Fe2BP3O12 (space group P63/m, #176); B3LYP; cell parameter a: 8.160 Å; c: 7.491 Å; vs experiment: a = 8.035, c = 7.416 Å (hexagonal, single crystal)
orthorhombic AgNbO3 (space group Pbcm, #57); DFT-r2SCAN; cell parameter a: 5.576 Å; lattice constant b: 5.635 Å; c: 15.591 Å; vs experiment: a = 5.546, b = 5.603, c = 15.636 Å (292 K, diffraction, on the paper's own axes)
K2S (space group Fm-3m, #225); vdW-DF-cx; cell parameter a: 7.374 Å; vs experiment: a = 7.406 Å (cubic)
Ba2CuTeO6 (space group C2/m, #12); DFT (LDA); cell parameter a: 10.050 Å; lattice constant b: 5.623 Å; c: 10.046 Å; unit-cell angle β: 108.14 °
half-Heusler HfPtSn; r2SCANh; cell parameter a: 6.333 Å; vs experiment: a = 6.31 Å (diffraction)
half-Heusler TiNiSn (space group F-43m, #216); vdW-DF2; cell parameter a: 6.086 Å; vs experiment: a = 5.939 Å (powder XRD)
beta-GaN; OFR2; cell parameter a: 4.509 Å; vs experiment: a = 4.5 Å (zincblende, 298 K)
cerussite (PbCO3) (space group Pnma); HSE06+D3 (remark: D3 may have made this false); cell parameter a: 6.093 Å; lattice constant b: 5.171 Å; c: 8.506 Å; vs experiment: a = 5.19 Å (oP20, on the paper's own axes)
monoclinic KLuW2O8; DFT-PBEsol; cell parameter a: 10.630 Å; lattice constant b: 10.245 Å; c: 7.441 Å; unit-cell angle β: 130.91 °; vs experiment: a = 10.576, b = 10.214, c = 7.487 Å (single crystal, single-crystal X-ray diffraction, on the paper's own axes)
delta-MoN (space group P63mc); SCAN; cell parameter a: 5.720 Å; c: 5.641 Å; vs experiment: a = 5.725, c = 5.608 Å (hexagonal, superstructure cell with doubled axes)
chalcopyrite AgGaSe2; DFT-PBEsol; cell parameter a: 5.919 Å; c: 11.093 Å; vs experiment: a = 5.985, c = 10.9 Å (chalcopyrite, 298 K)
Ba3NiSb2O9 (space group P63mc, #186); DFT-HSE06; cell parameter a: 5.796 Å; c: 14.305 Å; vs experiment: a = 5.837, c = 14.392 Å (diffraction)